First-principles data

A sheet of α-GeSe (Pnma) (2 layers) was studied in DFT (LDA), where its EA equals 3.83 eV. Measurements on GeSe (Pnma) find an electron affinity of 4.27 eV (ionisation energy less the band gap).
Within HSE06@PBE, a NaCl-type strontium monoxide(001) slab (13.0 Å film) is found to have an EA of 1.04 eV. Experimentally, SrO (Fm-3m) has an electron affinity of 1 eV.
a strontium iron arsenide(101) slab (#139) (3.8 Å film) was studied in DFT-r2SCAN (remark: doubtful), where its EA equals 4.25 eV.
Within HSE06@PBE, a B1 zinc monoxide(001) slab (8.5 Å film) is found to have an EA of 4.01 eV. In the lab, ZnO (P63mc) shows an electron affinity of 4.35 eV (approximate).
Within HSE06@PBE, an ordered Sn0.5Ge0.5O2(010) slab (#18) (10.2 Å film) is found to have an EA of 5.91 eV.
The (010) surface of Li2VO3 (lithium vanadium oxide) (#9) (8.5 Å film) was studied in PBE+U, where its EA equals 3.88 eV.
The (11-20) surface of Rb2PtC2 (rubidium platinum carbide) (#164) (11.0 Å film) was studied in DFT-PBEsol, where its EA equals 1.25 eV.
a Cd2AsCl(11-20) slab (#156) (9.0 Å film) was studied in DFT-PBE, where its EA equals 4.36 eV.
an AlBN2(010) slab (#8) (6.7 Å film) was studied in DFT-PBE, where its EA equals 2.72 eV.
a t-hafnium dioxide(100) slab (3.6 Å film) was studied in HSE03, where its EA equals 1.70 eV. In experiments on HfO2 (phase not stated), the electron affinity is 2.5 eV.
Within DFT-HSE06, the (111) surface of frankdicksonite (barium difluoride) (7.2 Å film) is found to have an EA of 1.04 eV.
The (11-20) surface of CuPt-ordered GaAlAs2 (R3m) (12.2 Å film) was studied in DFT-PBE, where its EA equals 4.13 eV.